Calculated properties

HSE06 predicts that zinc-blende BP (F-43m) has an average volume per atom of 11.5 Å3/atom. Experimentally, BP (F-43m) has a volume of 11.68 Å³/atom (diffraction).
SCAN predicts that vanadium tungsten boride (VWB2) (Imm2) (remark: doubtful: it includes the strain energy of another functional's geometry) has a formation energy from the elements of 0.10 eV per atom.
r²SCAN predicts that Zn2Sn2Ge2P2BiAs (P1) (1 + 1 superlattice) has a theoretical VBM–CBM gap of 0.00 eV.
MACE-MPA-0 (machine-learned potential) gives Zr2InN (R-3m) an average volume per atom of 17.6 Å3/atom.